Simulation summary

At the r²SCAN level, Ti3ZnGa6 (space group Cmmm) shows a bulk modulus of 116 GPa. At the HSE06 level, monoclinic ZnNa$_2$SiS$_4$ (space group #7) shows a theoretical least direct gap of 4.46 eV. According to the Hubbard-I limit (on PBEsol, with multiplets scaled to measurement), tetragonal Eu$_2$Rb$_2$OTe$_2$ (space group #139) has a f ion's valence in the Hubbard-I limit of 2. At the r²SCAN level, rhombohedral CaLiH$_3$ (space group #167) shows an electronic permittivity by r2SCAN of 4.46. According to HSE06, ideal β-cristobalite germania has an energy of formation of -1.58 eV/atom. As measured, GeO2 (phase not stated) has a formation enthalpy of -538 kJ/mol (298 K). According to r²SCAN+U, triclinic MoAlO$_4$ (space group #2) has a shear modulus of 111 GPa and a Young's modulus of 287 GPa. According to r²SCAN+D4, monoclinic ordered BiI$_{0.5}$Br$_{0.5}$ (space group #12) has a density of 6.66 g/cm³ and an energy above competing phases of 17 meV/atom. At the r²SCAN level, trigonal Ta$_3$C$_2$ (space group #164) shows an energy of formation of -0.69 eV/atom.